First-principles data

At the PBE+D3(BJ) level, a film with its surfaces parallel to the (110) planes of Na2HgO2 (ca. 7 Å thick, outermost mercury exchanged for copper) shows a valence band maximum below the vacuum level of 4.3 eV.
According to DFT (PBEsol), a (1 1 1)-oriented surface of Cu2O (cuprous oxide) (space group Pn-3m, cubic) (4.8 Å slab) has a valence band maximum below the vacuum level of 5.2 eV. In the lab, the (111) surface of Cu2O (Pn-3m) shows an ionisation energy of 5.54 eV (cuprite, simple cubic, (111) face, 300 K, photoemission with 6 eV laser light).
At the r2SCAN meta-GGA level, a (11-20)-oriented surface of CaCd2P2 (space group P-3m1, trigonal) (4.3 Å slab) shows a valence band maximum below the vacuum level of 4.8 eV.
According to optB88-vdW, a (1 1 0)-oriented surface of 3C-silicon carbide (H-terminated 6.2 Å slab) has a valence band maximum below the vacuum level of 5.4 eV.
According to HSE06@PBE, a (0 1 0)-oriented surface of InGaN2 (space group Cm, monoclinic) (5.0 Å slab) has a valence band maximum below the vacuum level of 6.2 eV.
According to r2SCAN meta-GGA, a (11-20)-oriented surface of Al2PAs (space group P3m1, trigonal) (11.9 Å slab) has a valence band maximum below the vacuum level of 5.8 eV.
According to DFT-LDA, a (11-20)-oriented surface of GaAlP2 (space group P3m1, trigonal) (7.6 Å slab) has a valence band maximum below the vacuum level of 5.8 eV.
At the DFT (PBEsol) level, a sheet of SnGeO2 shows a valence band maximum below the vacuum level of 5.5 eV.
According to SCAN, a (0 0 1)-oriented surface of Ga2Ge2O7 (space group C2/c, monoclinic) (4.6 Å slab) has a valence band maximum below the vacuum level of 7.2 eV.
According to DFT (PBEsol), a (0 1 0)-oriented surface of SnGe5 (space group Imm2, orthorhombic) (H-terminated 12.4 Å slab) has a valence band maximum below the vacuum level of 4.2 eV.
According to DFT-LDA, a 2D slab of rhombohedral tungsten disulfide (layer count 3) (remark: doubtful) has a valence band maximum below the vacuum level of 5.2 eV. Experiment gives WS2 (R3m) an ionisation energy of 5.74 eV (film, 1 layer).
According to r2SCAN+rVV10, a 2D slab of HfPtS4 (space group P2/m, monoclinic) (layer count 3) (remark: doubtful: the cells may differ in a second way, such as a distortion that only some of them made, so their differences needn't come from the stated change) has a valence band maximum below the vacuum level of 6.3 eV.
At the revPBE level, a sheet of MoWS4 shows a valence band maximum below the vacuum level of 5.7 eV.
At the PBE+D3(BJ) level, a (0 1 0)-oriented surface of GaAlN2 (space group Pmc21, orthorhombic) (16.3 Å slab) shows a valence band maximum below the vacuum level of 5.8 eV.
At the RPBE level, the (11-20) surface of InAlAsBi (space group R3m) (11.2 Å film) shows a valence band maximum below the vacuum level of 4.3 eV.
At the HSE06@PBE level, a film with its surfaces parallel to the (110) planes of BP (boron phosphide) (around 10 Å in thickness) shows a valence band maximum below the vacuum level of 6.0 eV.
At the DFT (PBE) level, a (11-20)-oriented surface of hexagonal zinc sulfide (7.6 Å slab) shows a valence band maximum below the vacuum level of 6.2 eV. As measured, ZnS (phase not stated) has an ionisation energy of 7.5 eV.
At the AM05 level, the (100) surface of orthorhombic ZnSiN2 (space group Pna21) (7.9 Å film) shows a valence band maximum below the vacuum level of 5.5 eV.
At the DFT (PBE) level, a (11-20)-oriented surface of Ag2Cu3Cl4Br (space group R3m, rhombohedral) (7.9 Å slab) shows a valence band maximum below the vacuum level of 5.4 eV.
According to MS2, the (100) surface of Si3CGe2 (space group Imm2) (7.2 Å film) has a valence band maximum below the vacuum level of 5.0 eV.
According to HSE06@PBE, a (1 1 0)-oriented surface of Cs2SiF6 (cesium hexafluorosilicate) (space group Fm-3m, cubic) (12.5 Å slab) has a valence band maximum below the vacuum level of 9.5 eV.
According to DFT (PBE), a 2D slab of BAs (boron arsenide) has a valence band maximum below the vacuum level of 4.9 eV.
According to HSE06@PBE, a 2D slab of Ge2SbAlSe5 (space group P3m1, trigonal) (1-layer) (remark: doubtful) has a valence band maximum below the vacuum level of 4.8 eV.
According to DFT (PBEsol), a (11-20) film of CaAl2Si2 (about 8 Å thick, with Sr for the outermost Ca) has a valence band maximum below the vacuum level of 3.3 eV.
At the HSE06@PBE level, a 2D slab of Sn2S3Se (space group Cm, monoclinic) (layer count 4) (remark: doubtful) shows a valence band maximum below the vacuum level of 6.4 eV.
At the HSE06+D3(BJ) level, a (0 1 0)-oriented surface of In2GaAsSb2 (space group Imm2, orthorhombic) (6.6 Å slab) shows a valence band maximum below the vacuum level of 5.0 eV.
At the r2SCAN meta-GGA level, a (0001)-oriented surface of Al2S3 (aluminum sulfide) (space group R-3c, rhombohedral) (10.9 Å slab) shows a valence band maximum below the vacuum level of 7.3 eV.
According to revPBE, the (010) surface of Si4C3Ge (space group Cm) (6.4 Å film) has a valence band maximum below the vacuum level of 4.7 eV.
According to HSE06@PBE, a (1 1 0)-oriented surface of chalcopyrite silver gallium selenide (6.3 Å slab) has a valence band maximum below the vacuum level of 6.4 eV.
According to HSE06 hybrid DFT, a 2D slab of Sb2Te3 (antimony telluride) (space group R-3m, rhombohedral) (layer count 3) has a valence band maximum below the vacuum level of 4.7 eV.
According to DFT (PBEsol), the (001) surface of RbBSe3 (space group P21/c) (5.9 Å film) has a valence band maximum below the vacuum level of 4.7 eV.
According to HSE06 hybrid DFT, a 2D slab of 4H-tin disulfide (layer count 2) has a valence band maximum below the vacuum level of 7.3 eV. Experiment gives SnS2 (P-3m1) an ionisation energy of 6.44 eV (single crystal, 300 K, slight surface contamination, possible band bending, XPS).